Calculations on ZrOSe (space group No. 216) (lattice parameters set to ZrOS values) with GW (G0W0 from PBE) yield a calculated direct gap E_g,dir of 1.828 eV.
Calculations on B2NP (space group No. 187) (P = 4 GPa) with PBE+D3 yield a calculated direct gap E_g,dir of 0.363 eV.
With PBE0, we obtain for Pb2HfTiO6 (space group No. 123) a calculated direct gap E_g,dir of 3.528 eV.
Calculations on SiGe (space group No. 25) (biaxially strained by +3% in the (001) plane) with r2SCAN yield a calculated direct gap E_g,dir of 0.476 eV.
With LDA, we obtain for Li8PbGeO8 (space group Amm2) a calculated direct gap E_g,dir of 1.849 eV.
With HSE06@PBE, we obtain for Hf2GeSiO8 (space group No. 82) (biaxially strained by +1.5% in the (110) plane) a calculated direct gap E_g,dir of 6.425 eV.
With HSE06@PBE, we obtain for Mg2CdCaS4 (space group No. 8) a calculated direct gap E_g,dir of 3.526 eV.
Calculations on Al2TaNbN4O2 (space group No. 1) with LDA yield a calculated direct gap E_g,dir of 2.828 eV.
Calculations on cubic SrTiO3 (P = 12 GPa) with r2SCAN yield a calculated direct gap E_g,dir of 2.683 eV. As measured, SrTiO3 (Pm-3m) at ambient pressure has a smallest direct gap of 3.74 eV (photoelectrolysis quantum efficiency).
With HSE06, we obtain for KRbCd2O3 (space group No. 166) a calculated direct gap E_g,dir of 0.820 eV.
Calculations on wurtzite ZnTe (space group P63mc) with SCAN yield a calculated direct gap E_g,dir of 1.689 eV. In the lab, ZnTe (P63mc) shows a band gap of 2.3 eV (nanostructure, micro-photoluminescence of single nanowires at room temperature).
Calculations on HfZr2TiO8 (space group No. 121) with GW (G0W0 from PBE) yield a calculated direct gap E_g,dir of 5.447 eV.
With HSE06@PBE, we obtain for Cs2LiSbI6 (space group No. 225) a calculated direct gap E_g,dir of 2.761 eV.
Calculations on Sc3YIn2Ga3N9 (space group P31m) with PBEsol yield a calculated direct gap E_g,dir of 1.993 eV.
With HSE06@PBE, we obtain for CuAu-ordered GaAlN2 (space group P-4m2) (at 12 GPa) a calculated direct gap E_g,dir of 4.667 eV.
Calculations on rock-salt NaCl (space group Fm-3m) with HSE06@PBE yield a calculated direct gap E_g,dir of 6.512 eV. Experiment gives it a band gap of 8.5 eV.